At the rVV10 level, aluminum at the cadmium position (site 2 of 3) in Mg<sub>2</sub>Cd<sub>3</sub>ZnSe<sub>6</sub> [Cm] (1 in 9) shows a calculated max. energy gap near E<sub>F</sub> of 1.041 eV and a calculated HOMO-LUMO gap of 0.000 eV.
According to DFT (r2SCAN), Bi substituting for Ru in RuB [P-6m2] (1 in 18) has a density of states within about 0.4 eV of the Fermi energy of 0.307 states/eV per atom.
At the r2SCAN0 level, Zr<sub>4</sub>Pd<sub>3</sub>PtSnGeSi<sub>2</sub> [Cm] shows a mean atomic volume of 19.3 Å³ per atom.
At the DFT (r2SCAN) level, Sc<sub>2</sub>PAs [P6<sub>3</sub>/mmc] shows a mean atomic volume of 20.0 Å³ per atom.
According to DFT (LDA), a neutral lithium vacancy defect (site 1 of 2) in Li<sub>3</sub>IrO<sub>4</sub> [P-1] (32-atom cell) (remark: doubtful: the moment doesn't fit the electron count, so bands are partly filled on this k-mesh) has a net magnetic moment of the simulation cell (spin only) of 0.517 Bohr magnetons and a largest local magnetic moment (spin contribution) of 0.810 Bohr magnetons.
According to r2SCAN+SOC, a neutral silver vacancy defect in Pd<sub>4</sub>Ag<sub>2</sub>Cu<sub>3</sub> [C2/m] (36-atom cell, from the pure elements) (remark: doubtful: it includes the strain energy of another functional's geometry) has a defect formation energy of 1.40 eV.
At the PBEsol+DMFT level, W<sub>3</sub>Mo<sub>3</sub>Cr<sub>2</sub>N<sub>8</sub> [P3m1] shows a maximum PM-phase persistent d-shell moment of 0.950 Bohr magnetons and a highest instantaneous on-site magnetic moment of the d electrons of 2.099 Bohr magnetons.
At the DFT (r2SCAN) level, FeIrMnAl [F-43m] shows a mean atomic volume of 13.5 Å³ per atom.
At the TM level, a neutral zirconium vacancy defect in ZrPd<sub>5</sub>As [P4/mmm] (28-atom cell) shows a density of states within about 0.4 eV of the Fermi energy of 0.304 states/eV per atom.
At the HSEsol level, Tl<sub>2</sub>PbI<sub>4</sub> [C2/m] shows a calculated lowest direct bandgap of 2.661 eV.
According to DFT (r2SCAN), a neutral carbon-on-silicon antisite (site 2 of 3) in NbWSi<sub>3</sub>C<sub>5</sub> [P3m1] (40-atom cell) has an average nearest-neighbor outward relaxation at the defect site of -0.174 Å and a maximum atomic displacement in the host lattice of 0.200 Å.
According to HISS, InGeTe<sub>3</sub> [P-31m] has a conduction-band effective mass of 0.37 m_0.
At the DFT (PBEsol) level, arsenic at the silicon position (12-fold site) in Ti<sub>10</sub>Si<sub>7</sub> [P-31m] (1 in 14) shows a ΔE<sub>sub</sub> of -0.56 eV.
According to r2SCANh, In4Al7GeP12 [P1] (close pair) has a calculated max. energy gap near E<sub>F</sub> of 1.223 eV and a calculated HOMO-LUMO gap of 0.800 eV.
According to HISS, Mn<sub>3</sub>Rh<sub>2</sub>Se<sub>8</sub> [C2/m] (remark: not the ground state) has a calculated VBM–CBM gap of 0.00 eV.
At the v2-sregTM level, Ag substituting for Cu in PtCuTe4 [P2/m] (1 in 8) shows a density of states within about 0.4 eV of the Fermi energy of 0.487 states/eV per atom.
At the DFT (r2SCAN) level, a (11-20)-oriented surface of SrLaPd<sub>2</sub>As<sub>2</sub> [P-3m1] (6.5 Å film) shows a WF of 3.85 eV.
According to DFT (r2SCAN), a neutral thallium vacancy defect in SmTl [Pm-3m] (32-atom cell) has a density of states within about 0.4 eV of the Fermi energy of 2.611 states/eV per atom, a spin polarization near the Fermi level of 78.90 % and a largest local magnetic moment (spin contribution) of 5.761 Bohr magnetons.
According to DFT (LDA), iron at the germanium position in GeS<sub>2</sub> [I-42d] (1 in 16) has a net magnetic moment of the simulation cell (spin only) of 4 Bohr magnetons and a largest local magnetic moment (spin contribution) of 2.813 Bohr magnetons.
At the DFT (r2SCAN) level, a neutral oxygen interstitial in BaCuO<sub>2</sub> [P3<sub>1</sub>21] (36-atom cell) shows a maximum atomic displacement in the host lattice of 0.214 Å.
At the DFT (PBEsol) level, ZrTa<sub>4</sub>C<sub>5</sub> [I4/mmm] shows a lowest zone-center optical phonon frequency (negative if imaginary) of 99.42 1/cm.
According to r2SCAN+SOC, lead at the indium position in Y<sub>4</sub>Zn<sub>3</sub>In [R-3m] (1 in 4) has a density of states within about 0.4 eV of the Fermi energy of 0.666 states/eV per atom.
According to rev-vdW-DF2, HfZrCl<sub>4</sub>Br<sub>4</sub> [P2] has a formation energy of -1.84 eV/atom.
At the DFT (PBEsol) level, tin at the aluminum position in 211 MAX phase Nb<sub>2</sub>AlC (1 in 8) shows a density of states within about 0.4 eV of the Fermi energy of 0.364 states/eV per atom.
According to MACE-MPA-0 (machine-learned potential), a (001)-oriented surface of CeScSb [I4/mmm] (8.1 Å film) has a surface energy γ of 0.63 J/m^2.
At the rev-vdW-DF2 level, SnTiPtSe<sub>6</sub> [P312] (remark: doubtful: the cell and its end members may not have kept one structure) shows an enthalpy of mixing ΔH<sub>mix</sub> from the P-31m end members SnPt<sub>2</sub>Se<sub>6</sub> and SnTi<sub>2</sub>Se<sub>6</sub> of 49.14 meV/atom.
According to PET-OMat-S+D3(BJ) (machine-learned potential), Sb<sub>2</sub>SeTe<sub>2</sub> [P2/m] has a mean atomic volume of 29.8 Å³ per atom. As measured, Sb2SeTe2 (R-3m) has a volume of 30.32 Å³/atom (302 K, diffraction).
At the DFT (r2SCAN) level, a two-dimensional (2D) nanosheet of TaHfS3Se [Pm] (layer number N = 1) (remark: doubtful: it includes the strain energy of another functional's geometry) shows a formation energy of -1.39 eV/atom.
According to DFT (PBEsol), a neutral scandium interstitial in Y<sub>3</sub>Sc<sub>5</sub>N<sub>8</sub> [C2/m] (32-atom cell, from the pure elements) has a defect formation energy of 4.96 eV.
At the PBEsol+DMFT level, a (11-20)-oriented surface of LiVSe<sub>2</sub> [R3m] (13.4 Å film) shows a calculated VBM–CBM gap of 0.00 eV.
According to DFT (r2SCAN), a neutral zirconium-on-palladium antisite in ZrCo<sub>4</sub>Pd [F-43m] (24-atom cell) has an average nearest-neighbor outward relaxation at the defect site of 0.025 Å and a maximum atomic displacement in the host lattice of 0.133 Å.
At the DFT (PBEsol) level, a (110) film of MoPtPd (about 11 Å thick (on the ordered crystal's own axes), with Ag for the outermost Pd) shows a WF of 5.14 eV.